A 2D sheet of SnCdSSe (+0.8% equibiaxial in-plane strain) was studied in LDA (remark: doubtful), where its electron affinity χ equals 4.03 eV.
Within r²SCAN, orthorhombic WNb (Cmmm, No. 65) is found to have a v_t (polycrystal) of 2.256 km/s and a Debye temperature from elastic constants of 295.9 K.
Within PBE+D3(BJ), tetragonal Ga4AlNAs4 (I-4m2, No. 119) (remark: doubtful: the gap is so narrow that the bands may be inverted) is found to have an orientationally averaged effective hole mass (harmonic average) of 0.078 m₀.
Cs2K3CuO2Te (P-4m2) was studied in r²SCAN, where its cell volume per atom equals 32.9 Å³ per atom.
hexagonal ZrFeP (P-62m, No. 189) was studied in SevenNet-l3i5 (machine-learned potential), where its formation energy equals -1.05 eV per atom.
cubic K2TaCl6 (Fm-3m, No. 225) (+2% [110] uniaxial strain) was studied in PET-MAD-S 1.6 (machine-learned potential), where its total energy per atom referenced to zero strain equals 0.721 meV per atom and its uniaxial stress (+ tensile, − compressive) equals 0.396 GPa.
Within PBE+U, tetragonal Zr2SnTiO8 (I-42m, No. 121) is found to have a calculated energy band gap of 2.15 eV.
Within PW91, trigonal Y2AlN3 (P-3m1, No. 164) (8 GPa) is found to have an orientationally averaged effective hole mass (harmonic average) of 0.421 m₀.
trigonal CaTiO2Se (P3m1, No. 156) was studied in PBE, where its elastic constant C13 equals 69.20 GPa, its elastic constant C33 equals 163.3 GPa, its elastic constant C44 equals 59.47 GPa, its Poisson's ratio from the Hill-averaged bulk and shear moduli equals 0.331, its aggregate compressional wave velocity V_P equals 5.887 km/s and its v_t (polycrystal) equals 2.961 km/s.
rhombohedral CdZn4Te5 (R3m, No. 160) was studied in SevenNet-l3i5+D3(BJ) (machine-learned potential) (remark: without LO-TO splitting), where its highest Γ-point phonon frequency equals 186 cm^-1.
monoclinic AlB5N3Sb3 (C2, No. 5) was studied in PBEsol (remark: doubtful: it includes the strain energy of another functional's geometry), where its formation energy equals 0.13 eV per atom.
alpha-NaOH (Cmcm) (-1.5% uniaxial strain along [010]) was studied in HSE06@PBE, where its calculated energy band gap equals 4.63 eV.
HfZrN (Cmmm) (-1.2% biaxial strain in the (100) plane) was studied in SevenNet-l3i5 (machine-learned potential), where its total energy per atom referenced to zero strain equals 4.493 meV per atom and its average of the two in-plane principal stresses (tension taken as positive) equals -3.799 GPa.
beta-Si3N4 (P6_3/m, No. 176) (7.5 GPa) was studied in PBEsol, where its dilatation ΔV/V equals -2.886 %.
Within LDA+U, orthorhombic VOF3 (Pnc2, No. 30) is found to have a calculated energy band gap of 2.26 eV.
Within TPSS, orthorhombic BiSb3Se2Te4 (Imm2, No. 44) (0.5 GPa) is found to have an average DOS within approximately ±0.2 eV of the Fermi level of 0.571 states/eV per atom.
orthorhombic Y4Al4Ge3Si (Amm2, No. 38) ((001) in-plane biaxial strain of +3%) was studied in PBEsol, where its average DOS within approximately ±0.4 eV of the Fermi level equals 0.324 states/eV per atom, its total energy per atom referenced to zero strain equals 18.34 meV per atom and its average of the two in-plane principal stresses (tension taken as positive) equals 4.834 GPa.
Within PBEsol, trigonal Ge3Si (P3m1, No. 156) (uniaxial ε_[0001] = -1.5%, ε_⊥ = 0) (remark: without LO-TO splitting) is found to have a highest Γ-point phonon frequency of 400 cm^-1.
cubic Al3In (Pm-3m, No. 221) ((111) in-plane biaxial strain of +1.5%) was studied in LDA, where its cell volume per atom equals 18.3 Å³ per atom.
Within SCAN, CsCl-type ScAg is found to have an average DOS within approximately ±0.2 eV of the Fermi level of 0.653 states/eV per atom, a ⟨v_F⟩ of 5.785 10⁵ m/s, a G_H of 37.67 GPa, a polycrystalline Young's modulus (Hill) of 99.29 GPa, an elastic constant C11 of 121.5 GPa and an elastic constant C12 of 75.64 GPa.
Within revPBE, trigonal MgMn5S3Se3 (P3m1, No. 156) (keeping the MgCd5S3Se3 lattice) is found to have a largest local spin magnetic moment μ_spin of 4.713 μB.
Within LDA, tetragonal Al2Cu (P4/mmm, No. 123) is found to have an average DOS within approximately ±0.2 eV of the Fermi level of 0.290 states/eV per atom and an energy relative to the Fm-3m phase of 157.3 meV per atom.
orthorhombic Pd12Sn3Sb (Pmm2, No. 25) was studied in LAK (remark: doubtful: it includes the strain energy of another functional's geometry), where its formation energy equals -0.35 eV per atom.
Within MACE-MPA-0 (machine-learned potential), tetragonal perovskite SrRuO3 (I4/mcm, No. 140) ((110) in-plane biaxial strain of +0.5%) is found to have a cell volume per atom of 12.6 Å³ per atom. In experiments on unstrained SrRuO3 (Pnma), the volume is 12.08 Å³/atom (diffraction).